Simulation summary

| crystal | symmetry | system | theory | remark | result | experiment |
|---|---|---|---|---|---|---|
| PbTa2O6 | P4/mmm | - | DFT-HSE06 | - | elastic constant C33 404.8 GPa; elastic constant C44 63.94 GPa; Poisson's ratio (Hill average) 0.308; longitudinal speed of sound in a polycrystal 6.336 km/s; transverse speed of sound in a polycrystal 3.340 km/s; elastic Debye temperature 463.6 K | - |
| In2B2Al3As7 | R3m | - | MVS | doubtful: the gap is so narrow that the bands may be crossed or inverted | theoretical smallest direct gap 0.021 eV | - |
| TiPt3S3Se5 | P3m1 | - | rVV10 | - | lowest optical phonon at the zone centre (negative if imaginary) 20.98 cm⁻¹ | - |
| Sc6In2N | Fm-3m | +3% biaxial strain in the (111) plane, other dimensions held | rSCAN | - | density of states within about 0.2 eV of the Fermi level 1.018 states/eV per atom | - |
| ZnMg4Se2Te3 | C2/m | - | PET-OMat-S (machine-learned potential) | - | lowest optical phonon at the zone centre (negative if imaginary) -75.41 cm⁻¹ | - |
| C6H6Cl6FeO9Ru2 | P-1 | - | DFT-HSE06 | - | largest spin moment on one atom 3.556 μB | - |
| Sn3HfSSe7 | Cm | ε_[010] = +1%, uniaxial | DFT-HSE06 | - | theoretical band gap 0.55 eV | - |
| MoRuCoAl | Pmmm | fixed TaRuCoAl cell | DFT-HSE06 | - | theoretical band gap 0.00 eV | - |
| GaSbO4 | C2/m | - | PET-OMat-S (machine-learned potential) | without LO-TO splitting | highest zone-center phonon 869 cm⁻¹ | - |
| scheelite-type KTcO4 | I41/a | +0.8% biaxial strain in the (001) plane | rSCAN | - | volume 16.7 Å³ per atom | unstrained KTcO4 (I41/a): volume 16.99 Å³/atom (diffraction) |
| Au2O | Imma | - | DFT-HSE06 | doubtful: it includes the strain energy of another functional's geometry | formation energy 0.32 eV per atom | - |
| ZrSn2PtS8 | P3m1 | - | rev-vdW-DF2 | - | volume 21.7 Å³ per atom | - |
| C7H5NO5 | P-1 | +1.6% biaxial strain parallel to (100), zero out-of-plane strain | HSE06+D3 | - | electron effective mass 3.49 electron masses | - |
| Ba2AgB2Se6 | C2/m | - | DFT-r2SCAN | - | density 4.967 g/cm³; mean distance to the nearest neighbour 2.250 Å; lattice constant a 12.42 Å; lattice constant b 6.649 Å; lattice constant c 7.739 Å; β of the conventional cell 113.3 ° | - |
| Ca4Ir2Co2AlGa | C2 | - | optPBE-vdW | doubtful: it includes the strain energy of another functional's geometry | formation energy -0.42 eV per atom | - |
| Ga3AlBAs5 | R3m | - | r2SCAN+SOC | - | formation energy -0.29 eV per atom | - |
| Fe3Pt12Al | P4/mmm | +1.5% (001) biaxial strain | DFT-PBEsol | - | lattice constant a 3.927 Å; lattice constant c 15.10 Å; density 18.08 g/cm³; mean distance to the nearest neighbour 2.716 Å; shortest distance from Fe to its first shell of neighbours 2.708 Å; longest distance from Fe to its first shell of neighbours 2.777 Å | - |
| HfZr2VN4 | C2 | spin polarisation off | DFT-r2SCAN | - | volume 11.2 Å³ per atom | - |
| Sn4Ge4SeSTe6 | P-1 | +2.4% biaxial strain in the (001) plane, other dimensions held | DFT-PBEsol | - | energy relative to the unstrained cell 12.48 meV/atom; mean in-plane stress, positive in tension 2.982 GPa | - |
| Sc2TiVO6 | R3 | - | r2SCANh | not the ground state | largest spin moment on one atom 2.188 μB | - |
| RbK2Cu3As2 | R-3m | - | DFT-HSE06 | - | formation energy -0.41 eV per atom | - |
| HfSeHBr | R3m | - | DD-RSH-CAM | - | theoretical smallest direct gap 3.192 eV | - |
| SrSbS4 | P-1 | - | DFT-PBEsol | - | volume 24.7 Å³ per atom | - |
| Rb2VBr5 | I4mm | - | PET-OMat-S (machine-learned potential) | - | formation energy -1.46 eV per atom | - |